How well do first-principles methods describe Mg2PrCu9 (P63/mmc)?

Lattice constant a: calculated: DFT-LDA 4.913 Å | experiment: 5.04 Å (hexagonal, ordered CeNi3-derived, 300 K, powder x-ray diffraction)
Lattice constant c: calculated: DFT-LDA 15.77 Å | experiment: 16.26 Å (hexagonal, ordered CeNi3-derived, 300 K, powder x-ray diffraction)